DFT results

Rb6BiAs [P4/mmm] (at 4.5 GPa) was studied in HSE06+D3(BJ), where its calculated bandgap energy equals 1.40 eV.
Within LAK, Mg3Cd4SeTe6 [Cm] (-1% biaxial strain in the (001) plane) is found to have a calculated bandgap energy of 2.04 eV.
Within PBE0@PBE, a sheet of SnPtS2Se2 (+2% uniaxial strain in its plane, at right angles to a shortest lattice vector, other dimensions held) is found to have a calculated bandgap energy of 2.32 eV.
Within DFT-HSE06, YSc2N3 [P-3m1] (remark: doubtful: the step to a band edge, which was taken from another method's bands, may not hold here) is found to have a calculated bandgap energy of 0.91 eV.
L10 NiFe [P4/mmm] (-0.8% uniaxial strain along [001]) was studied in DFT-PBE, where its calculated bandgap energy equals 0.00 eV.
wurtzite ZnTe [P63mc] was studied in DFT-HSE06, where its calculated bandgap energy equals 2.04 eV. When ZnTe (P63mc) is measured, the band gap is 2.3 eV (nanostructure, micro-photoluminescence of single nanowires at room temperature).
Sr3AsSb [Pm-3m] (at 1.5 GPa) was studied in BLYP, where its calculated bandgap energy equals 0.22 eV.
Within HSEsol, α-quartz SiO2 is found to have a calculated bandgap energy of 7.57 eV. In the lab, it shows a band gap of 9.0 eV (quartz, approximate).